Computed values

As measured, YbAs (Fm-3m) has a formation enthalpy of -61.8 kcal/mol, or -1.34 eV/atom (NaCl structure). Calculations on rock-salt ytterbium arsenide with r2SCAN-L yield a formation energy of -1.30 eV per atom.
Experimentally, SnGeS3 (P21/c) has b = 10.22, c = 6.873 Å (on the paper's own axes). Calculations on SnGeS3 (space group P21/c) with PBE0 yield a lattice constant a of 7.904 Å, a lattice constant b of 10.835 Å, a lattice constant c of 6.847 Å and a cell angle β of 105.68 degrees.
Calculations on NaYbP2S6 (space group P-1) with PBE yield a net magnetic moment of 0.10 μB per atom.
With r2SCAN, we obtain for theta-Fe4Al13 (space group C2/m) a net magnetic moment of 0.07 μB per atom.
Measurements on LuFeO3 (Pnma) find a = 5.215, b = 5.554, c = 7.564 Å (orthorhombic perovskite, Pbnm setting, powder XRD, on the paper's own axes). With r2SCAN+D3, we obtain for orthorhombic LuFeO3 (space group Pnma, orthorhombic) a lattice constant a of 5.543 Å, a lattice constant b of 7.533 Å and a lattice constant c of 5.173 Å.
When LaIn3 (Pm-3m) is measured, a = 4.732 Å. With r2SCAN+rVV10, we obtain for LaIn3 (space group Pm-3m, cubic) a lattice constant a of 4.737 Å.
Calculations on CeCoIn5 (space group P4/mmm) with AM05 yield a spin moment of Ce of 0.00 μB and a spin moment of Co of 0.00 μB.
As measured, CaMg(CO3)2 (R-3) has a formation enthalpy of -2333 kJ/mol (dolomite, 298.15 K). Calculations on dolomite calcium magnesium carbonate with r2SCAN+rVV10 yield a formation energy of -2.37 eV per atom.
In experiments on LiH (Fm-3m), the highest zone-centre phonon is 592.4 cm⁻¹. Calculations on LiH (lithium hydride) (space group Fm-3m, cubic) with r2SCAN (remark: without LO-TO splitting) yield a highest zone-center phonon frequency of 604 cm⁻¹.
Experiment gives CeIr2 (Fd-3m) a = 7.571 Å (C15 Cu2Mg type). Calculations on CeIr2 (space group Fd-3m, cubic) with revPBE yield a lattice constant a of 7.653 Å.
With HSE06, we obtain for EuMg2Sb2 (space group P-3m1, trigonal) (geometry optimized at the r²SCAN+rVV10 level) a theoretical band gap of 0.98 eV.
With HSEsol, we obtain for Ni2VGa (space group Fm-3m) a formation energy of -0.35 eV per atom.
In the lab, Cu3SbSe4 (I-42m) shows a formation enthalpy of -178 kJ/mol (at 298 K, by electromotive force measurements). Calculations on famatinite-type Cu3SbSe4 with vdW-DF2 yield a formation energy of -0.22 eV per atom.
Experimentally, GeSe (Pnma) has a smallest direct gap of 1.15 eV (single crystal, room-temperature absorption). Calculations on alpha-germanium selenide with SCAN yield a theoretical least direct gap of 1.02 eV.
Calculations on AlB2-type scandium diboride (space group P6/mmm, hexagonal) with revTPSS yield an elastic constant C33 of 386 GPa, an elastic constant C44 of 200 GPa and an elastic constant C66 of 233 GPa.
In the lab, Mg(OH)2 (P-3m1) shows a refractive index of 1.58 (brucite, at 589 nm) and a size of the birefringence of 0.02 (brucite, single crystal, at 589 nm). Calculations on brucite (magnesium hydroxide) (geometry optimized at the r²SCAN+rVV10 level) with r2SCAN (remark: of the electrons alone, at long wavelengths) yield a refractive index of 1.59 and a birefringence of 0.00390.